Calculations on WMoS<sub>2</sub>Se<sub>2</sub> in P3m1, No. 156 (+1% uniaxial deformation along [11-20]) with GFN1-xTB (tight binding) yield a volume per atom of 18.4 A^3/atom. With PBE+D3, we obtain for aluminum antimonate in P3<sub>1</sub>21, No. 152 ((0001) plane strained biaxially by -3%) a volume per atom of 14.0 A^3/atom. Calculations on CaAl<sub>2</sub>SnO<sub>6</sub> in R32, No. 155 (P = 15 GPa) with r2SCAN yield a volume per atom of 9.3 A^3/atom. With PET-OMat-S (machine-learned potential), we obtain for PbSnSeTe in P4/mmm (+2% uniaxial strain along [110]) a volume per atom of 32.4 A^3/atom. Calculations on Y<sub>2</sub>ScInN<sub>4</sub> in Cm, No. 8 with r2SCAN yield a volume per atom of 13.4 A^3/atom. Calculations on Ti<sub>2</sub>Nb<sub>3</sub>Mo<sub>3</sub> in Pmm2, No. 25 ((010) plane strained biaxially by +1.2%) with PET-MAD-S 1.6 (machine-learned potential) yield a volume per atom of 17.0 A^3/atom. Calculations on tungsten mononitride in P6<sub>3</sub>mc, No. 186 (+2% uniaxial deformation along [0001]) with PET-OMat-S (machine-learned potential) (remark: doubtful) yield a volume per atom of 10.3 A^3/atom. Measurements on unstrained WN (P-6m2) find a volume of 10.23 Å³/atom (diffraction). With PET-MAD-S 1.6 (machine-learned potential), we obtain for In3P2As in Pmm2 a volume per atom of 26.6 A^3/atom. With PBEsol, we obtain for Sc3Ta3Al2N2 in Amm2 (+2% uniaxial strain along [100]) a volume per atom of 15.4 A^3/atom. With PBEsol+D3(BJ), we obtain for rock-salt SrSe in Fm-3m (at 4 GPa) a volume per atom of 26.7 A^3/atom. Experiment gives SrSe (Fm-3m) at ambient pressure a volume of 30.23 Å³/atom (diffraction). With PBE+D3(BJ), we obtain for SnSTe in P3m1, No. 156 (P = 2 GPa) a volume per atom of 24.8 A^3/atom. Calculations on Mg<sub>2</sub>HgZnO<sub>4</sub> in P4/mmm, No. 123 ((100) plane strained biaxially by +1.5%) with PBEsol yield a volume per atom of 11.3 A^3/atom.